Simulation summary

| compound | symmetry | case | experiment | theory | remark | result |
|---|---|---|---|---|---|---|
| YTi₂Ga₂ intermetallic | I4/mmm | (100) surface plane, 4.0 Å film | - | PBEsol+DMFT | - | largest long-lived d-shell local moment in the paramagnetic state 0.682 μB; maximum short-time (τ = 0) d-shell moment 1.778 μB; quasiparticle mass enhancement 1/Z 1.432 |
| Fe₅Co₄Pd intermetallic | P4/m | (110) surface plane, 9.0 Å film | - | DFT (r2SCAN) | - | magnetization M 2.30 μB/atom |
| Mg₄Si₃GeP₂As₆ | P1 | - | - | DFT (r2SCAN) | - | average volume per atom 23.0 Å^3/atom |
| ordered Hf₀.₅Zr₀.₅Se₃ | P-1 | - | - | r²SCAN+D3(BJ) | - | ΔEf -1.21 eV atom⁻¹ |
| Ba2GaAl4Si3 | P-4m2 | neutral Ba vacancy, 30-atom cell | - | hybrid DFT (HSE06) | - | density of states within about 0.4 eV of the Fermi energy 0.241 states/eV per atom |
| VPt₃Se₈ (vanadium platinum selenide) | P2/m | neutral point defect Se_Pt (site 2 of 3), 24-atom cell, from the pure elements | - | r²SCAN+rVV10 | doubtful: it includes the strain energy of another functional's geometry | ΔEf 2.12 eV |
| V₅Al intermetallic | C2/m | point defect Nb_V (site 1 of 3), 1 in 20 | - | vdW-DF3-opt1 | - | density of states within about 0.4 eV of the Fermi energy 1.108 states/eV per atom |
| CuIn₃ intermetallic | P2₁/m | - | - | DFT (r2SCAN) | - | lattice constant a 4.259 Å; b-axis lattice constant 7.883 Å; length of lattice vector c 5.444 Å; crystal density 7.840 g/cc; ⟨dNN⟩ 2.757 Å; β (conventional cell) 109.0 deg |
| K₂AgCuF₆ (potassium silver copper fluoride) | I4/mmm | neutral point defect V_K, 30-atom cell | - | HISS | doubtful: the cells may differ in a second way, such as a distortion that only some of them made, so their differences needn't come from the stated change | density of states within about 0.4 eV of the Fermi energy 0.141 states/eV per atom |
| In2GeSiO7 | Cm | neutral Ge vacancy, 44-atom cell, from the pure elements | - | PET-OMat-S (machine-learned potential) | - | ΔEf 11.43 eV |
| AlB2-type TaB₂ | P6/mmm | - | - | LAK | - | density of states within about 0.4 eV of the Fermi energy 0.298 states/eV per atom |
| Hf₃TiC₂N₂ | P4/mmm | neutral point defect N_C (next to 6 Hf), 32-atom cell, from the pure elements | - | hybrid DFT (HSE06) | doubtful: it includes the strain energy of another functional's geometry | ΔEf -1.52 eV |
| Th2CuAgAs2O2 | P-4m2 | - | - | DFT-PBEsol | - | density of states within about 0.4 eV of the Fermi energy 0.045 states/eV per atom; ΔH_mix relative to ThCuAsO (P4/nmm) and ThAgAsO (P4/nmm) 22.15 meV atom⁻¹ |
| ZrNbO₄F | P222₁ | point defect N_O (next to 1 Nb), 1 in 16 | - | optPBE-vdW | doubtful: it includes the strain energy of another functional's geometry | substitutional energy 5.32 eV |
| La₂Pt₂Pd₄B (lanthanum platinum palladium boride) | I4/mmm | neutral point defect Nᵢ, 36-atom cell, from the pure elements | - | PET-OMAD-S (machine-learned potential) | - | ΔEf -0.51 eV |
| ReAl₁₂ intermetallic | Im-3 | (001) surface plane, 11.2 Å film | - | DFT (r2SCAN) | - | E_vac − EF 4.00 eV |
| MgTl₂SiTe₃Se | Cm | - | - | DFT-PBEsol | - | electron effective mass m* 0.30 m0 |
| Y₃Bi₂S (yttrium bismuth sulfide) | P-3m1 | - | - | r²SCAN+SOC | - | density of states within about 0.2 eV of the Fermi energy 0.325 states/eV per atom |
| ScTiSnN (scandium titanium tin nitride) | P-3m1 | neutral point defect Sn_Ti, 32-atom cell | - | DFT (r2SCAN) | - | density of states within about 0.4 eV of the Fermi energy 0.441 states/eV per atom |
| Zr₃Ti₃NiSb₂ (zirconium titanium nickel antimonide) | P31m | neutral point defect V_Ti, 27-atom cell, from the pure elements | - | DFT-PBEsol | - | ΔEf 2.58 eV |
| Ti₂GaC MAX phase | P6₃/mmc | point defect P_C, 1 in 8 | - | SevenNet-0 (machine-learned potential) | - | substitutional energy 0.90 eV |
| SrZn₂Sn₂ intermetallic | P2₁/m | (100) surface plane, 4.7 Å film | - | r²SCAN+rVV10 | - | surface energy per unit area 0.78 J m⁻² |
| CuAl₇ intermetallic | P1 | neutral point defect Cu_Al (next to 12 Al), 32-atom cell | - | TM | - | density of states within about 0.4 eV of the Fermi energy 0.343 states/eV per atom |
| TiSiO₄ | F-43m | point defect Ga_Si, 1 in 4 | - | DFT (r2SCAN) | - | net spin magnetisation per cell 1 μB; maximum spin magnetic moment on a single atom 0.078 μB |
| InGa₂Al₂P₅ (indium gallium aluminum phosphide) | Cm | (010) surface plane, 7.8 Å film | - | hybrid DFT (HSE06) | - | surface energy per unit area 0.84 J m⁻² |
| Fe₆B₂Si | Immm | - | - | DFT-PBEsol | - | density of states within about 0.4 eV of the Fermi energy 1.013 states/eV per atom; spin polarization ratio near the Fermi energy -12.95 %; maximum spin magnetic moment on a single atom 1.655 μB |
| PdNi3Au3In3 | P3m1 | neutral Ni vacancy (next to 5 Au, 3 In and 3 Ni), 30-atom cell, from the pure elements | - | DFT (r2SCAN) | - | ΔEf 0.37 eV |
| cubic Hf₃N₄ | - | - | band gap = 1.8 eV (at an unstated temperature, by x-ray absorption and emission) | hybrid DFT (HSE06) | - | calculated widest gap in the density of states around EF 1.947 eV; calculated energy gap between occupied and unoccupied states 1.947 eV |
| Zr₆C₂O | Pnnm | - | - | SevenNet-l3i5 (machine-learned potential) | - | lowest optical phonon frequency at Γ (imaginary shown as negative) 68.09 1/cm |
| Cs₂Ba₃Cu₂Sb₂S₁₀ | P-1 | - | - | DD-r²SCANH | - | calculated widest gap in the density of states around EF 3.163 eV; calculated energy gap between occupied and unoccupied states 3.163 eV |
| CoCl₃ (cobalt chloride) | - | neutral point defect V_Cl in a sheet, 32-atom cell | - | mBEEF | doubtful | ionization energy 6.92 eV |
| Ti3TaW4 | Cmm2 | (100) surface, 6.3 Å film | - | DFT-PBEsol | - | surface energy per unit area 3.15 J m⁻² |